DFT results

Compound, Symmetry, observed, Functional, Calculated energy gap [eV]
Sr3TaSb3O, "Pnma, No. 62", -, HSE06 hybrid DFT, 1.4
Mn2Ge3O8, "P4332, No. 212", -, r2SCAN+U, 2.7
SrCu2O2, I41/amd, band gap = 3.2 eV (p-type), r2SCAN+rVV10, 2.0
Zr5Sn2C3, "R-3m, No. 166", -, r2SCAN meta-GGA, 0.0
Cu2InBS4, I-4, -, B3LYP, 2.5
α-Zn3V2O8, -, "band gap = 2.96 eV (powder, UV-vis absorption edge with integrating sphere)", DD-r2SCANH with spin-orbit coupling, 5.1
Y3In5O12, Ia-3d, -, G0W0 with spin-orbit coupling, 3.9
hexagonal perovskite Ba5Nb4O15, -, band gap = 3.85 eV (layered perovskite), DD-RSH-CAM with spin-orbit coupling, 5.1
α-PbO2-type GeO2, -, "GeO2 (rutile, P42/mnm): band gap = 4.68 eV", HSE06 hybrid DFT, 3.9
LaMnPN, "P4/nmm, No. 129", -, r2SCAN meta-GGA, 0.0
Li2CdTiO4, "Pmn21, No. 31", -, HSE06 hybrid DFT, 4.8
TlCoF5, C2/c, -, HSE06 hybrid DFT, 1.7
La3Ga3Al2SnO14, "P321, No. 150", -, r2SCANh, 5.4
GeSb3Se6, "R3, No. 146", -, vdW-DF-cx, 0.0
Cu2ZrSe2S, "C2/m, No. 12", -, an optimally tuned hybrid with spin-orbit coupling, 1.4
Ta4MoAs4, "I4/m, No. 87", -, r2SCAN meta-GGA, 0.0
tetragonal LaOF, -, -, DD-RSH-CAM with spin-orbit coupling, 8.1
BaTe4O9, "C2/c, No. 15", -, DD-r2SCANH with spin-orbit coupling, 5.2
In3GaP4, "I-42m, No. 121", "In0.75Ga0.25P (P63mc): band gap = 1.6 eV (nanostructure, 10 K, photoluminescence assigned to band-to-band emission)", an optimally tuned hybrid with spin-orbit coupling, 1.6
Ca3CdO4, "Pm-3m, No. 221", -, HSE06 hybrid DFT, 2.6
Bi3TaO8, Pc, -, r2SCAN+rVV10, 1.7
CaTeO3, "P21, No. 4", -, HSE06 hybrid DFT, 4.7
Sr2NbN3, "C2/c, No. 15", -, DD-r2SCANH with spin-orbit coupling, 3.8
Sr4In2O7, "P21/c, No. 14", -, r2SCAN meta-GGA, 2.4